Computed values

In experiments on AgCd2GaS4 (Pmn21), the optical gap is 2.15 eV (orthorhombic, 300 K). When AgCd2GaS4 (Pmn21) is calculated with DFT-r2SCAN, the calculated energy band gap is 1.59 eV. We ran DFT-r2SCAN on Sr4ZnRe2O12 (R-3m) and found that its calculated energy band gap is 2.32 eV. When RhIrAl2 (P4/mmm) is calculated with DFT-r2SCAN, the calculated energy band gap is 0.00 eV. We ran DFT-HSE06 on AgHg2Br5 (Cm) and found that its calculated energy band gap is 1.69 eV. When WF3 (Im-3) is calculated with r²SCAN+U, the calculated energy band gap is 3.72 eV. We ran r²SCAN+U on double perovskite Sr2CoFeO6 (Fm-3m) and found that its calculated energy band gap is 0.00 eV. We ran r²SCAN+U on Li4Co3O8 (P4132) and found that its calculated energy band gap is 1.73 eV. When Mg2ScO2(BO3) (Cm) is calculated with DFT-HSE06, the calculated energy band gap is 5.29 eV. When ordered ZnTe0.25S0.75 (P-43m) is calculated with DFT-HSE06, the calculated energy band gap is 2.30 eV. We ran vdW-DF-cx on AgRuO3 (R-3) and found that its calculated energy band gap is 0.00 eV. When LaThI6 (I4/m) is calculated with DFT-HSE06, the calculated energy band gap is 0.83 eV. When MgCuSn (Pnma) is calculated with DFT-r2SCAN, the calculated energy band gap is 0.00 eV. We ran DFT-r2SCAN on Ba2Mg14Ru3 (R-3m) and found that its calculated energy band gap is 0.00 eV. Experiment gives W0.4Mo0.6S2 (alloy, P63/mmc) an optical gap of 1.83 eV (film, 5.2 nm, A exciton peak in optical transmission). We ran DFT-HSE06 on ordered W0.4Mo0.6S2 (Cm) and found that its calculated energy band gap is 1.48 eV. When H2TeO4 (P21/c) is calculated with DFT-HSE06, the calculated energy band gap is 3.69 eV. When AcNi2Sn2 (I4/mmm) is calculated with DFT-r2SCAN, the calculated energy band gap is 0.00 eV.